Calculated properties

Pb₂HfNbO₆ (space group P4/mmm, #123), +2.4% biaxial strain parallel to (110) by GGA-PBEsol => volume 14 Å³ per atom
PdNi<sub>2</sub> (space group C2/c, monoclinic), biaxial ε<sub>∥</sub> = +1.6%, (010) plane by PET-OMat-S (machine-learned potential) => volume 13 Å³ per atom
manganese sulfide (MnS) (space group P6<sub>3</sub>/mmc, hexagonal) by r²SCAN (remark: not the ground state; doubtful) => volume 18 Å³ per atom [lab value: MnS (F-43m): volume = 21.95 Å³/atom (diffraction)]
SiC<sub>3</sub>O<sub>8</sub> (space group C2, monoclinic) by r²SCAN => volume 9 Å³ per atom
BaPbHf<sub>2</sub>O<sub>6</sub> (space group P4/mmm, tetragonal) by MACE-MPA-0 (machine-learned potential) => volume 15 Å³ per atom
IrPtSi2 (space group Pmn21) by MACE-MPA-0 (machine-learned potential) => volume 15 Å³ per atom
Ag<sub>2</sub>Li<sub>2</sub>OI<sub>2</sub> (space group I4/mmm, tetragonal) by GGA-PBEsol => volume 21 Å³ per atom
silica (SiO<sub>2</sub>) (space group P6<sub>4</sub>22, hexagonal), uniaxially strained by -0.5% along [11-20] by PET-OMAD-S (machine-learned potential) => volume 14 Å³ per atom [lab value: unstrained SiO2 (P6222): volume = 13.23 Å³/atom (diffraction)]